When Ta(Zr) in ZrLaSi (P4/nmm) (1 in every 8 substituted) is calculated with optPBE-vdW (remark: doubtful: it includes the strain energy of another functional's geometry), the substitution energy is 0.42 eV.
When neutral Oᵢ in ordered Cd₀.₇₅Zn₀.₂₅S (Amm2) (supercell size: 32 atoms, reference: pure elements) is calculated with r²SCAN, the ΔEf is -0.20 eV.
We ran HSE on Al₄Co (I4/mmm) and found that its D(E) averaged from about 0.4 eV below to about 0.4 eV above EF is 0.326 states/eV per atom.
We ran GGA-PBEsol on Li₂FrAs (Pmmn) and found that its E_f is -0.55 eV atom⁻¹.
When a (010)-oriented surface of BiFePb₂O₆ (C2/m) (5.7 Å thick film) is calculated with HSE (remark: not the ground state), the net spin moment is 0.30 μB/atom.
When WCrInScO₈ (P3m1) is calculated with r²SCAN, the onset of the high-absorption region (α ≥ 10/μm) is 1.913 eV, the reflectance at 589 nm is 24.90 %, the index of refraction at 589 nm is 2.328, the 589 nm extinction coefficient is 1.151, the index of refraction at 193 nm is 2.161 and the 193 nm extinction coefficient is 1.299.
We ran HSE on Cd2Zn2Se3Te (R3m) and found that its E_f is -0.74 eV atom⁻¹.
When a sheet of Mo2S2SeTe (Pm) (2 layers) is calculated with rVV10 (remark: doubtful), the CBM depth below vacuum is 3.95 eV.
We ran DFT-LDA on As(O) (next to 1 W) in wolframite-type magnesium wolframate (P2/c) (1 in every 16 substituted) and found that its M_tot per cell is 0.999 μB and its highest spin moment of any atom is 0.558 μB.
We ran sX-LDA on the (010) surface of KSnH (P21/m) (6.9 Å film) and found that its CBM depth below vacuum is 1.78 eV.
When Ni₃PtFe₄ (P4/mmm) is calculated with BEEF-vdW, the D(E) averaged from about 0.4 eV below to about 0.4 eV above EF is 0.770 states/eV per atom, the spin polarization near EF is -48.72 % and the highest spin moment of any atom is 2.733 μB.
When a (100)-oriented surface of Ni₅Pd₂Pt₂ (C2/m) (5.2 Å thick film) is calculated with GGA-PBEsol, the average nearest-neighbor distance ⟨dNN⟩ is 2.422 Å, the slab thickness between the outermost nuclei is 4.212 Å and the closest atom–atom distance is 2.310 Å.
When Sn₄Fe₄Ru₃OsZr₄ (P4̄3m) is calculated with r²SCAN, the mixing enthalpy with respect to P4̄3m ZrRuFeSn and P4̄3m ZrOsFeSn is 1.922 meV atom⁻¹.
When S(Se) (site 2 of 5) in Sn₄HfSe₁₀ (P3̄m1) (10% S doping) is calculated with HSE06+D3, the unit-cell parameter a is 3.784 Å, the lattice constant c is 31.65 Å, the mean distance between the dopant and its 3 nearest neighbours is 2.558 Å and the change in average atomic volume is -0.981 %.
We ran optB88-vdW on a (110)-oriented surface of Ga₅CuTi₄ (P4/m) (13.1 Å thick film) and found that its E_vac − EF is 3.69 eV.
When a (010)-oriented surface of CuLaSrTe₃ (P2₁/m) (6.6 Å thick film) is calculated with WC, the calculated min. direct gap is 0.954 eV.
We ran r²SCAN on Sb(Si) (site 3 of 5) in Sn₆GeSi₅ (Pm) (1 in every 10 substituted) and found that its unit-cell parameter a is 7.440 Å, its b-axis lattice constant is 4.340 Å, its lattice constant c is 10.46 Å, its mean distance between the dopant and its 4 nearest neighbours is 2.731 Å and its change in average atomic volume is 2.808 %.
When Ta₂YLaO₈ (C2) is calculated with r²SCAN, the theoretical density is 7.608 g/cm3, the average nearest-neighbor distance ⟨dNN⟩ is 1.977 Å, the unit-cell parameter a is 7.119 Å, the b-axis lattice constant is 11.21 Å, the lattice constant c is 5.116 Å and the angle β between the conventional lattice vectors a and c is 129.9 deg.
We ran GGA-PBEsol on rocksalt vanadium(III) nitride (Fm3̄m) and found that its volume per atom is 8.4 Å3/atom. Experimentally, VN (Fm-3m) has a volume of 8.77 Å³/atom (diffraction).
We ran r²SCAN on As(O) in ZrSiO₄ (zirconium(IV) silicate) (I4₁/amd) (1 in every 32 substituted) and found that its M_tot per cell is 1 μB and its highest spin moment of any atom is 0.333 μB.
We ran MS-B86bl on Sc(Cr) (12-fold site) in Cr₂₃C₆ (Fm3̄m) (1 in every 23 substituted) and found that its substitution energy is 0.27 eV.
When a neutral Ga-on-In antisite (next to 4 As) in In2Ga5As6Sb (R3m) (42-atom cell, from the pure elements) is calculated with SevenNet-l3i5 (machine-learned potential), the ΔEf is -0.36 eV.
When the (100) surface of MnFe7 (I4/mmm) (7.9 Å film) is calculated with vdW-DF2, the D(E) averaged from about 0.2 eV below to about 0.2 eV above EF is 1.083 states/eV per atom, the spin polarization near EF is 15.54 % and the highest spin moment of any atom is 2.514 μB.
We ran GGA-PBEsol on the (110) surface of Ir5Rh (Amm2) (4.6 Å film) (remark: doubtful) and found that its D(E) averaged from about 0.2 eV below to about 0.2 eV above EF is 1.556 states/eV per atom.